First-principles data

Ti2SeS5 (space group Pm) / rev-vdW-DF2 / energy of formation: -1.12 eV per atom
tetragonal barium calcium antimonide (BaCaSb) (space group P4/nmm), (1 0 1) surface plane, 12.9 Å film / optB86b-vdW / theoretical band gap: 0.00 eV
Ta2InSe2S2 (space group Imm2) / HSE06 / density of states within about 0.2 eV of the Fermi level: 0.286 states/eV per atom
trigonal strontium niobium oxide (Sr5Nb4O15) (space group P-3m1) / r2SCAN / volume: 13.4 Å³ per atom [experiment: Sr5Nb4O15 (P-3c1): volume = 13.30 Å³/atom (293 K, diffraction)]
orthorhombic ordered Si0.75Ge0.25O2 (space group P21212) / rigid-ion Morse (force field) / volume: 14.6 Å³ per atom
MgSc2Hf (space group P4/mmm), (110) surface, 4.5 Å film / WC / density of states within about 0.2 eV of the Fermi level: 1.331 states/eV per atom
orthorhombic intermetallic Nb2W2Mo(0 1 0) surface (space group Fmm2), 6.8 Å film / BEEF-vdW (remark: doubtful: it includes the strain energy of another functional's geometry) / surface energy: 2.94 J/m²
monoclinic In2SnGeTe4 (space group P2/m), neutral Ge-on-In antisite defect (GeIn) (site 2 of 2), 32-atom cell / r2SCAN / mean outward shift of the defect site's first shell of neighbours: -0.057 Å / largest shift of a host atom: 0.071 Å